Simulation summary

With DFT-LDA, we obtain for Ti3W4ZrSi8 (Pm) a net magnetic moment of 0.00 μB per atom.

With HSE, we obtain for SnCu2O4 (Fd-3m) a net magnetic moment of 0.29 μB per atom.

With GGA-PBE, we obtain for Ni21B6Ge2 (Fm-3m) a net magnetic moment of 0.01 μB per atom.

With WC, we obtain for MnFeCoNi5 (P4/mmm) (on the lattice of MnFePtNi5) (remark: doubtful) a net magnetic moment of 1.31 μB per atom.

Calculations on SnZnNiCo (P4mm) (under biaxial strain of +2.4% in the (001) plane) with SCAN yield a net magnetic moment of 0.33 μB per atom.

With GGA-PBE, we obtain for Ni6FeMn (P4/mmm) (under biaxial strain of +1.5% in the (100) plane) a net magnetic moment of 1.26 μB per atom.

Calculations on H12CuPbN2O6 (P-1) with r²SCAN yield a net magnetic moment of 0.05 μB per atom.

Calculations on Co4NbTi (F-43m) (under biaxial strain of +3.6% in the (111) plane) with GGA-PBEsol yield a net magnetic moment of 0.30 μB per atom.

Calculations on VTi2HfO8 (Pm) (uniaxial [100] strain of +2.4%) with r²SCAN yield a net magnetic moment of 0.08 μB per atom.

With PBE+U, we obtain for a two-dimensional structure of CuF2 (in the AgF2 lattice) a net magnetic moment of 0.33 μB per atom.

With GGA-PBE, we obtain for FePt (Pm-3m) (remark: not the ground state) a net magnetic moment of 1.70 μB per atom. Experimentally, FePt (P4/mmm) has a saturation moment per atom of 1.7 μB (magnetization).

Calculations on RuLaSr2O6 (R-3) (under biaxial strain of +3% in the (11-20) plane) with GGA-PBEsol yield a net magnetic moment of 0.30 μB per atom.

With GGA-PBEsol, we obtain for spinel Cr2MgO4 (uniaxial [111] strain of -1.6%) (remark: not the ground state) a net magnetic moment of 0.86 μB per atom.

Calculations on PdNi (R-3m) (in the NiCu lattice) with GGA-PBEsol yield a net magnetic moment of 0.48 μB per atom.

With PW91, we obtain for NbCrN2 (P-6m2) (ferromagnetic order) a net magnetic moment of 0.18 μB per atom.

With GGA-PBE, we obtain for Fe2CaBaO6 (P4/mmm) a net magnetic moment of 0.73 μB per atom.